Computed values

monoclinic Sr₄Mg₂Sb₃As (Cm, #8) / PBEsol+D3 / calculated bandgap: 0.90 eV
GaAl3AsBi3 (P3m1), on the lattice of GaAl3AsSb3 / SCAN+rVV10 / calculated bandgap: 0.00 eV
trigonal CsKLiInCl₆ (P3m1, #156) / DD-RSH-CAM / calculated bandgap: 7.22 eV
monoclinic Ba₂MgInAu₄Zn₄ (C2/m, #12) / HSE06 / calculated bandgap: 0.00 eV
cubic ScHfRuFe (F4̄3m, #216) / AM05 / calculated bandgap: 0.00 eV
Cu4PtAl5 (P4/mmm) / HSEsol / calculated bandgap: 0.00 eV
rhombohedral Sr₆Ca₂N₄Se (R3m, #160), (0001) in-plane biaxial strain of +1.6%, no out-of-plane cell relaxation / r2SCANh / calculated bandgap: 0.91 eV
antiperovskite Gd₃AlC / HSE06 / calculated bandgap: 0.00 eV
beta-NbNO, biaxially strained by +1.5% in the (010) plane / r2SCAN / calculated bandgap: 2.13 eV [measured: NbNO (P21/c): optical gap = 2.1 eV (at an unstated temperature, on a film)]
tetragonal TiCu₃S₄ (I4̄2m, #121) / HSE06 / calculated bandgap: 0.00 eV
cubic ZrAuAl (F4̄3m, #216), biaxially strained by +1% in the (001) plane / HSE12 / calculated bandgap: 0.93 eV
tetragonal SrZnIn₂Sn (I4mm, #107) / LDA / calculated bandgap: 0.00 eV
orthorhombic Hg₃S₂Se (Pmn2₁, #31), using the Cd₃S₂Se cell parameters / HSE06 (remark: doubtful: the cells may be in different spin or electronic states, so their differences needn't come from the stated change) / calculated bandgap: 0.17 eV
trigonal Y₃AuAg₂ (P3̄m1, #164) / BEEF-vdW / calculated bandgap: 0.00 eV
monoclinic LaCuSnS₃ (P2₁/m, #11) / HSE06 / calculated bandgap: 1.95 eV
trigonal HfSn₃S₃Se₅ (P3m1, #156) / HSE06 / calculated bandgap: 1.20 eV
orthorhombic MnAlSn (Pnma, #62) / r2SCAN / calculated bandgap: 0.71 eV
CaPr2S3 (P-3m1) / TASK / calculated bandgap: 0.00 eV
trigonal Pt₃TeSSe₄ (P3m1, #156), biaxially strained by -1% in the (0001) plane / r2SCAN+D3(BJ) / calculated bandgap: 0.00 eV
rhombohedral Sc₂In₂GaN₅ (R3̄m, #166) / DD-PBE0+SOC / calculated bandgap: 2.51 eV
tetragonal Ca₆AgAuAl₄ (I4/mmm, #139) / HSEsol / calculated bandgap: 0.00 eV
CsLuO2 (P63/mmc) / HSE06 / calculated bandgap: 4.00 eV
trigonal Nb₂Os (P3̄m1, #164) / HSE12s / calculated bandgap: 0.00 eV
Sc4Cu3 (R-3m) / BEEF-vdW / calculated bandgap: 0.00 eV
SrIrCuZn (R3m), -1.5% uniaxial strain along [1-100], other dimensions held / PBEsol / calculated bandgap: 0.00 eV
tetragonal SrAlSi (I4₁md, #109), using the SrGaSi cell parameters / OFR2 / calculated bandgap: 0.00 eV [measured: unstrained SrAlSi (phase not stated): band gap = 0 eV (a metal, no gap)]
WMoIrPt (Pmmm) / HSE06 / calculated bandgap: 0.00 eV
Mg4Sb5As3 (P1) / HSE06 / calculated bandgap: 1.35 eV
rock-salt MgSe (Fm-3m), +4.5% biaxial strain in the (110) plane / HSE06 / calculated bandgap: 2.21 eV [measured: unstrained MgSe (zinc blende, F-43m): band gap = 4.05 eV (300 K)]
hexagonal HfTe (P6̄m2, #187), P = 8 GPa / r2SCAN / calculated bandgap: 0.00 eV
rhombohedral BaSbO₃ (R3̄, #148), using the BaBiO₃ cell parameters / PBEsol / calculated bandgap: 0.75 eV [measured: unstrained BaSbO3 (breathing-distorted cubic perovskite, Fm-3m): smallest direct gap = 2.54 eV (powder, 300 K, diffuse reflectance spectroscopy)]
rhombohedral BeCdHg₃S₅ (R3m, #160) / LDA (remark: doubtful: the gap is so narrow that the bands may be crossed or inverted) / calculated bandgap: 0.10 eV